Computed values

formula; space group; system; theory; remark; result; experiment
trigonal Li6OTe2; P-3m1, No. 164; -; DFT (PBEsol); -; "mean electronic dielectric constant ε_∞ 6.076; average lattice thermal conductivity at room temperature 2.090 W m-1 K-1; κ_L (⊥ c, 300 K) 1.927 W m-1 K-1; lattice thermal conductivity κ_L along c at room temperature 2.417 W m-1 K-1; average κ_L at room temperature (isotopically pure) 2.116 W m-1 K-1; static refractive index n(0) averaged over directions 2.465"; -
pyrite-type germanium oxide; -; -; r2SCAN+D3(BJ)-ATM; -; "mean electronic dielectric constant ε_∞ 4.830; static refractive index n(0) averaged over directions 2.198; n_e − n_o 0.000"; "GeO2 (P42/mnm): electronic permittivity = 4.1 (in the basal plane); GeO2 (amorphous): refractive index = 1.6 (glass); GeO2 (hexagonal, P3121): size of the birefringence = 0.04"
cubic BaO6RaSnZr; F-43m, No. 216; -; DFT-LDA; -; "mean electronic dielectric constant ε_∞ 4.697; static refractive index n(0) averaged over directions 2.167; n_e − n_o 0.000"; -
tetragonal Ag2Se4SiZn; I-4, No. 82; -; DFT (PBEsol); doubtful; "mean electronic dielectric constant ε_∞ 8.795; average lattice thermal conductivity at room temperature 0.739 W m-1 K-1; κ_L (⊥ c, 300 K) 0.778 W m-1 K-1; lattice thermal conductivity κ_L along c at room temperature 0.663 W m-1 K-1; average κ_L at room temperature (isotopically pure) 0.744 W m-1 K-1; static refractive index n(0) averaged over directions 2.966"; -
tetragonal copper indium selenide; I-42m, No. 121; -; r2SCAN+D4; -; "mean electronic dielectric constant ε_∞ 6.856; static refractive index n(0) averaged over directions 2.619"; CuInSe2 (chalcopyrite, I-42d): electronic permittivity = 8.1 (300 K), refractive index = 2.8 (at 600 nm)
Ba2LiAgP2; C2/m; -; DFT (PBEsol); doubtful; "mean electronic dielectric constant ε_∞ 10.59; static refractive index n(0) averaged over directions 3.254"; -
rhombohedral Ga3N7Sc4; R-3m, No. 166; -; DFT (PBEsol); doubtful; "mean electronic dielectric constant ε_∞ 10.83; static refractive index n(0) averaged over directions 3.291"; -
monoclinic Mg2O2S2Zr; Cm, No. 8; -; r2SCAN+D3(BJ)-ATM; -; "mean electronic dielectric constant ε_∞ 4.475; static refractive index n(0) averaged over directions 2.115"; -
monoclinic Br2Cl2HgK2; C2/m, No. 12; -; r2SCAN meta-GGA; -; "mean electronic dielectric constant ε_∞ 3.091; static refractive index n(0) averaged over directions 1.758"; -
rhombohedral BaBiCaO6P; R3, No. 146; -; SOGGA11; -; "mean electronic dielectric constant ε_∞ 5.137; static refractive index n(0) averaged over directions 2.267; n_e − n_o -0.088"; -
trigonal IrLiSe2; P-3m1, No. 164; on the lattice of LiIrS2; DFT (PBEsol); doubtful; "mean electronic dielectric constant ε_∞ 19.66; static refractive index n(0) averaged over directions 4.434"; -
tetragonal AsO5Ta; P4/nmm, No. 129; -; r2SCAN+D3(BJ); -; "mean electronic dielectric constant ε_∞ 3.967; static refractive index n(0) averaged over directions 1.992; n_e − n_o 0.034"; -
MgZn3Si4As8; P1; -; r2SCAN meta-GGA; -; "mean electronic dielectric constant ε_∞ 10.19; static refractive index n(0) averaged over directions 3.192"; -
ZnGa2Te2Se2; C2; -; PBEsol+U+D3(BJ)-ATM; doubtful; "mean electronic dielectric constant ε_∞ 9.854; static refractive index n(0) averaged over directions 3.139"; -
Al4InP3Se3; Pmm2; -; DFT (PBEsol); doubtful; "mean electronic dielectric constant ε_∞ 7.588; static refractive index n(0) averaged over directions 2.755"; -
orthorhombic ordered K0.5Na0.5CN; Pmc2_1, No. 26; -; DFT-LDA; -; "mean electronic dielectric constant ε_∞ 1.661; static refractive index n(0) averaged over directions 1.289"; K0.5Na0.5CN (phase not stated): refractive index = 1.465 (at 589 nm)
tetragonal AgK2NaO2; P-4m2, No. 115; -; r2SCAN+D3(BJ)-ATM; doubtful; "mean electronic dielectric constant ε_∞ 3.897; static refractive index n(0) averaged over directions 1.974"; -
Al2Ga2SiO8; C2/m; -; r2SCAN+D3(BJ)-ATM; -; "mean electronic dielectric constant ε_∞ 3.179; static refractive index n(0) averaged over directions 1.783"; -
H4NF; P-43m; -; r2SCAN meta-GGA; -; "mean electronic dielectric constant ε_∞ 2.380; static refractive index n(0) averaged over directions 1.543; n_e − n_o 0.000"; H4NF (solid, P63mc): refractive index = 1.315 (at 589 nm, hexagonal)
trigonal CuLaMgP2; P3m1, No. 156; -; DFT (PBEsol); doubtful; "mean electronic dielectric constant ε_∞ 14.49; static refractive index n(0) averaged over directions 3.806"; -
monoclinic ordered Cd0.5Zn0.5Se0.75Te0.25; Pm, No. 6; -; DFT (PBEsol); doubtful; "mean electronic dielectric constant ε_∞ 7.957; static refractive index n(0) averaged over directions 2.821"; -
tetragonal ordered LiCl0.5Br0.5; P-4m2, No. 115; -; DFT-LDA; -; "mean electronic dielectric constant ε_∞ 2.713; static refractive index n(0) averaged over directions 1.647; n_e − n_o -0.002"; -
tetragonal Ba2Ca4HfO8; I4/mmm, No. 139; -; DFT (PBEsol); -; "mean electronic dielectric constant ε_∞ 3.816; static refractive index n(0) averaged over directions 1.953; n_e − n_o -0.006"; -
hexagonal CFLaO3; P-62m, No. 189; -; DFT (PBEsol); -; "mean electronic dielectric constant ε_∞ 3.364; static refractive index n(0) averaged over directions 1.834; n_e − n_o 0.139"; -